DFT results

WC gives a neutral missing Sn atom in Au5CuSn6 (R-3, No. 148) (24-atom cell, μi = μi(pure element)) (remark: doubtful: it includes the strain energy of another functional's geometry) a defect formation energy of 1.84 eV.

DFT (PBE) gives substitutional Fe on the Co site (next to 6 Co, 6 Ge and 1 Si) in Co4SiGe3 (R3, No. 146) (25% iron-substituted, -1% equibiaxial strain in (0001) ∥ cubic {111}) a net spin magnetisation per cell of 1.078 μ_B and a max. atomic spin moment ms of 0.579 μ_B.

rev-vdW-DF2 gives CdI2-type FeBr2 (P-3m1) a mean atomic volume of 24.2 Å³/atom. In the lab, it shows a volume of 25.63 Å³/atom (293 K, diffraction).

r2SCAN meta-GGA predicts that Mg8Si3Ge (Pm-3m, No. 221) has a theoretical energy band gap of 0.32 eV.